Relaxed structures from a DFT study of InP (F-43m) with Ga on 3.12% of the In sites (6.1×10²⁰ cm⁻³); periodic array of neutral dopants, at the undoped r2SCAN+rVV10 lattice

They can include metastable forms, forms that only their symmetry keeps from distorting, and reference structures, such as a clean host or a free molecule. Many lattices were held, and may come from another functional.

A doped cell (1 Ga, 31 In and 32 P atoms), relaxed in r2SCAN on the undoped crystal's lattice:
64
Lattice="11.7714 0 0 0 11.7714 0 0 0 11.7714" pbc="T T T"
In 2.914 2.916 0.001
In 8.856 2.912 0.005
In 5.884 5.884 0.001
In 11.769 5.883 0.004
In 2.913 8.853 0.004
In 8.854 8.855 0
Ga -0.001 11.77 0.001
In 5.885 11.77 0.005
P 1.388 1.388 1.388
P 10.381 10.379 1.389
P 7.359 1.467 1.476
P 4.4 4.399 1.467
P 10.299 4.41 1.476
P 1.469 7.354 1.474
P 7.369 7.369 1.466
P 4.412 10.298 1.474
In 0 2.911 2.918
In 5.882 2.939 2.944
In 2.941 5.88 2.945
In 8.828 5.887 2.944
In 5.888 8.828 2.944
In 11.77 8.854 2.916
In 2.913 11.77 2.916
In 8.858 11.768 2.919
P 4.399 1.462 4.402
P 10.3 1.469 4.417
P 1.463 4.397 4.403
P 7.355 4.412 4.416
P 4.412 7.356 4.417
P 10.306 7.369 4.402
P 1.468 10.299 4.414
P 7.37 10.305 4.404
In 2.94 2.938 5.886
In 8.827 2.94 5.89
In -0.001 5.885 5.888
In 5.882 5.883 5.89
In 2.939 8.829 5.89
In 8.828 8.827 5.886
In -0.001 11.769 5.889
In 5.884 11.77 5.889
P 1.47 1.466 7.362
P 7.37 1.463 7.374
P 4.41 4.411 7.362
P 10.305 4.399 7.372
P 1.462 7.372 7.374
P 7.356 7.354 7.361
P 4.398 10.305 7.374
P 10.298 10.299 7.361
In 5.887 2.939 8.833
In 2.938 5.889 8.832
In 8.829 5.88 8.833
In 5.882 8.829 8.831
In 8.855 -0.001 8.86
In 11.77 2.914 8.857
In 11.768 8.856 8.86
In 2.915 11.769 8.862
P 4.413 1.469 10.306
P 1.468 4.413 10.303
P 7.371 4.397 10.31
P 4.398 7.37 10.308
P 10.299 7.355 10.304
P 7.355 10.3 10.302
P 10.382 1.388 10.385
P 1.387 10.38 10.387
